orthorhombic TlCuFe₂S₄ (#42) was studied in HSE06+D3, where its volume equals 25.8 Å³ per atom.
tetragonal YNiBeSi₂ (#119) was studied in DFT-r2SCAN, where its volume equals 14.5 Å³ per atom.
Within DFT-r2SCAN, rhombohedral Mg₂Ni₃FeO₈ (#160) is found to have a volume of 9.9 Å³ per atom.
Within DFT-r2SCAN, tetragonal LuUO₄ (#140) is found to have a volume of 12.5 Å³ per atom.
tetragonal LiLaO (#129) was studied in vdW-DF3-opt2, where its volume equals 17.3 Å³ per atom.
Within r2SCAN+U+rVV10, tetragonal CaMn₂(OH)₈ (#88) is found to have a volume of 8.1 Å³ per atom.
Pt2Si (Fm-3m) was studied in DFT-PBE, where its volume equals 15.8 Å³ per atom. In the lab, Pt2Si (I4/mmm) shows a volume of 15.49 Å³/atom (diffraction).
monoclinic Ba₂Pt₁₀Ag₂Hg₅ (#5) was studied in DFT-r2SCAN, where its volume equals 19.6 Å³ per atom.
Within r2SCAN+U+rVV10, tetragonal Rb₂VBr₆ (#139) is found to have a volume of 30.7 Å³ per atom.
Within DFT-r2SCAN, Co3InSe4 (C2) is found to have a volume of 22.8 Å³ per atom.
orthorhombic Ba₂TaO₃N (#36) (spin-restricted) was studied in DFT-r2SCAN, where its volume equals 16.3 Å³ per atom.
Within DFT-r2SCAN, tetragonal Gd₃Pt₂Au₄In₃ (#139) is found to have a volume of 20.9 Å³ per atom.